compound  space group  system  theory  result  lab value
triclinic Ni2CoMg4C5  No. 2  -  r²SCAN+rVV10  E_form 0.12 eV atom⁻¹  -
orthorhombic nickel sulfate  No. 63  -  r²SCAN+U  bulk modulus B 94 GPa  -
hexagonal GaLuO3  No. 185  -  HSE06  computed direct gap Eg^dir 4.64 eV  -
(10-14) rhombohedral Zr9Hf3O4 surface  No. 155  -  r2SCAN  surface formation energy 2.06 J/m2  -
Gd3AuO6  P-1  -  r2SCAN  E_form -2.90 eV atom⁻¹  -
orthorhombic cadmium stannate  No. 55  -  r²SCANh  total magnetic moment per atom 0.00 Bohr magnetons per atom  -
(010) orthorhombic ScCdKTe3 surface  No. 63  -  r²SCAN+rVV10  ionization potential 3.29 eV  -
monoclinic TiNi4GeO8  No. 8  -  Meep, on r²SCAN+U with the gap of HSE06  extinction ratio of the wire grid at 365 nm 1.4 dB; transmission of the wire grid at 365 nm 93 %  -
zircon-type yttrium arsenate  No. 141  -  HSE06  computed band gap Eg 6.10 eV  -
Sr-åkermanite (strontium magnesium disilicate)  No. 113  -  r2SCAN  lattice thermal conductivity κa at 300 K from r2SCAN BTE calculations 3.17 W/m-K; κL along b at 300 K (r2SCAN, phonon BTE) 3.17 W/m-K; c-axis lattice thermal conductivity at 300 K from the Boltzmann transport equation with r2SCAN 2.24 W/m-K; phonon mean free path at 50% cumulative lattice thermal conductivity at 300 K (BTE, r2SCAN) 29.9 nm; lattice contribution to the thermal conductivity at 300 K (directional average, single isotope per element, r2SCAN + BTE) 2.88 W/m-K; four-phonon scattering fraction for heat-carrying modes at 300 K from the Boltzmann transport equation with r2SCAN 11.4 %  -
orthorhombic VAgCaO4  No. 62  window: 120 400  r2SCAN  position of the strongest Raman peak between 120 and 400 cm⁻¹ 388 cm^-1; differential Raman cross-section per unit volume of the most intense peak between 120 and 400 cm⁻¹ 256.4 10⁻⁹ per cm and steradian; total Raman efficiency S_tot in the 120–400 cm⁻¹ window without LO lines 690.0 10⁻⁹ per cm and steradian; Raman area ratio A_peak/A_total (strongest peak within 120–400 cm⁻¹ over full spectrum) 14 %; maximum phonon frequency ω_max at the Gamma point (no NAC) 896 cm^-1  -
tetragonal ReCr8  No. 139  -  r2SCAN  mass density 8.64 g/cm^3; cohesive energy per atom 3.87 eV atom⁻¹; density of states at the Fermi energy 0.24 per eV per atom  -
A15 AuTa3  -  temperature: 300  self-consistent phonons (a learned potential corrected by r²SCAN, on DFT's structure as the potential relaxed it when warm)  lowest static mode wavenumber in the superlattice at 300 K from SCPH using an r2SCAN-corrected machine-learned force field 30 cm^-1; static frequency of the softest cell-doubling mode at 300 K (SCPH, r2SCAN-corrected potential) 30 cm^-1; static-limit frequency of the softest q = 0 optical phonon at 300 K from SCPH with a machine-learned force field corrected to r²SCAN 76 cm^-1; anharmonicity measure σ including zero-point motion at 300 K from SCPH with an r2SCAN-corrected potential 0.18; V(300 K) from SCPH with an ML potential corrected to r²SCAN 17.79 Å^3/atom; vibrational free energy at 300 K from SCPH with an r2SCAN-corrected potential -53.2 meV atom⁻¹  volume 17.78 Å³/atom (diffraction)
monoclinic P2TeSe2  No. 12  -  r²SCAN+rVV10  average volume per atom 24.7 Å^3/atom  -
rhombohedral Bi10Te3  No. 166  -  r²SCAN+rVV10  average volume per atom 35.3 Å^3/atom  -
monoclinic Nb5TiC5  No. 8  -  r2SCAN  total magnetic moment per atom 0.00 Bohr magnetons per atom  -